Benchmark for NbSeCl3 (P2/c)

Volume. Calculations give 24.77 Å³/atom with r2SCAN+rVV10 and 25.43 Å³/atom with r2SCAN+D4. In the lab it is 25.03 Å³/atom (293 K, diffraction).